formula  space group  system  method  remark  result  experiment
PtPdGe₂  Pmn2₁  -  MACE-MPA-0 (machine-learned potential)  -  lowest optical phonon at the zone centre (negative if imaginary) 56.18 cm⁻¹  -
L10 PdPt  -  -  DFT-PBE  -  volume 15.4 Å³ per atom  -
C15 KBi₂  -  -  DFT-PBEsol  doubtful: the k-mesh, or the interpolation on it, may be too coarse  density of states within about 0.4 eV of the Fermi level 0.327 states/eV per atom  -
SrF2  -  (111) film, about 10 Å thick, with Cl for the outermost F  DFT-PBE  -  mean distance to the nearest neighbour 2.611 Å; height between the outermost atoms 9.951 Å; distance from a replaced site to the nearest atom of the rest of the film 2.862 Å  -
tetragonal WO₃  P4/ncc  substitutional vanadium impurity at the W site, 1 in 8  DFT-PBEsol  doubtful  net spin moment of the cell 0.417 μB; largest spin moment on one atom 0.055 μB  -
NaKCl₂  P4/mmm  neutral Cl vacancy (next to 4 K and 2 Na), 32-atom cell  DFT-r2SCAN  -  theoretical widest gap near the Fermi level 4.412 eV; theoretical gap between filled and empty levels 0.549 eV  -
FeNiSi₂  P2₁  -  DFT-PBE  doubtful  shear modulus (Hill average) 111.1 GPa; Young's modulus (Hill average) 282.8 GPa; Poisson's ratio (Hill average) 0.273; longitudinal speed of sound in a polycrystal 7.470 km/s; transverse speed of sound in a polycrystal 4.174 km/s; elastic Debye temperature 619.9 K  -
Al10As2Sb5P3  Pm  -  AM05  -  volume 25.2 Å³ per atom  -
α-quartz SiO₂  P3₂21  -  non-SCC DFTB (tight binding)  -  volume 12.3 Å³ per atom  volume = 12.62 Å³/atom (diffraction)
BaSi₆N₈O  Cm  substitutional vanadium impurity at the Si site (next to 3 N and 1 O), 1 in 12  DFT (LDA)  -  net spin moment of the cell 1 μB; largest spin moment on one atom 0.868 μB  -
AsSbSeTe₂  R3m  2D sheet, 1 layer  HSE06@PBE  -  theoretical smallest direct gap 1.191 eV  -
NaI  Fm-3m  -  HSEsol  -  theoretical band gap 4.64 eV  band gap = 5.9 eV